First-principles data

crystal, space group, experiment, functional, remark, cell volume per atom [Å³ per atom]
AgInSn, P3m1, -, PET-OMat-S (machine-learned potential), doubtful: it relaxed to a cell whose proportions differ from the given one's by over 8%, 24
Te5Se, C2, -, r²SCAN+rVV10, -, 33
O'3-sodium nickel oxide, C2/m, volume = 9.98 Å³/atom (diffraction), DFT (PBEsol), -, 10
Li2HfWO6, R3, -, DFT (PBE), -, 11
BaSrAl8, C2/m, -, DFT (PBE), -, 23
diamond-cubic germanium, Fd-3m, "volume = 22.64 Å³/atom (298 K, diffraction)", DFT (LDA), -, 22
Ta5NbC2N, P1, -, DFT (PBE), -, 14
YSc3AlGaN6, C2, -, DFT (r2SCAN), -, 11
titanium (Ti), Cmcm, Ti (P63/mmc): volume = 17.66 Å³/atom (diffraction), PET-OMat-S (machine-learned potential), -, 17
Si3GeC2, P21, -, GFN1-xTB (tight binding), -, 16
BaPbTi2O6, R3m, -, DFT (PBE), -, 13
SnGe3O8, P2, -, rigid-ion Morse (force field), -, 10
MgZnO2, P4/mmm, -, DFT (r2SCAN), -, 10
Na3In2CoO6, C2/m, -, DFT (PBEsol), -, 11
Pb2HfTiO6, I4/m, -, MACE-MPA-0 (machine-learned potential), -, 13
ScGaInN3, Pm, -, DFT (PBEsol), -, 11